Computed values

Within WC, tetragonal K₂HF (space group P4/mmm) ((110) in-plane biaxial strain of +2%) is found to have a theoretical energy band gap of 3.88 eV. Within DFT-HSE06, tetragonal BaTiO3 (space group P4mm) is found to have a theoretical energy band gap of 3.15 eV. When it is measured, the band gap is 3.2 eV.